Simulation summary

triclinic Mg<sub>6</sub>VMn<sub>3</sub>Fe<sub>5</sub>H<sub>30</sub> in No. 1 was studied in r²SCAN, where its volume equals 7.1 Å³/atom. Within r²SCAN, hexagonal thallium bismuth sulfide (TlBiS<sub>2</sub>) in No. 194 is found to have a volume of 27.3 Å³/atom. As measured, TlBiS2 (R-3m) has a volume of 26.59 Å³/atom (295 K, diffraction). Within r2SCAN+U, trigonal BaPb<sub>2</sub>F<sub>6</sub> in No. 164 is found to have a volume of 18.1 Å³/atom. orthorhombic Be<sub>4</sub>W<sub>2</sub>H<sub>12</sub>C<sub>3</sub>O<sub>8</sub>F<sub>4</sub> in No. 36 was studied in r2SCAN+rVV10, where its volume equals 9.9 Å³/atom. NaInSiO3 in Cc was studied in r²SCAN, where its volume equals 14.7 Å³/atom. Within r²SCAN, tetragonal Ti<sub>20</sub>Mo<sub>4</sub>N<sub>23</sub> in No. 123 is found to have a volume of 9.7 Å³/atom. triclinic Ti<sub>7</sub>V<sub>8</sub>BO<sub>28</sub> in No. 1 was studied in r2SCAN+U, where its volume equals 11.5 Å³/atom. rhombohedral magnesium orthotellurate (Mg<sub>3</sub>TeO<sub>6</sub>) in No. 146 was studied in r²SCAN, where its volume equals 10.6 Å³/atom. Within r2SCAN+D4, trigonal Li<sub>3</sub>Ag<sub>15</sub>SbBr<sub>17</sub> in No. 157 is found to have a volume of 28.1 Å³/atom. monoclinic Ca<sub>3</sub>In<sub>2</sub>P<sub>4</sub> in No. 15 was studied in r²SCAN, where its volume equals 25.1 Å³/atom. Within r²SCAN, orthorhombic Pt<sub>3</sub>Si in No. 71 is found to have a volume of 16.1 Å³/atom. Within r²SCAN, rhombohedral Zr<sub>19</sub>C<sub>16</sub>As<sub>4</sub> in No. 166 is found to have a volume of 14.2 Å³/atom.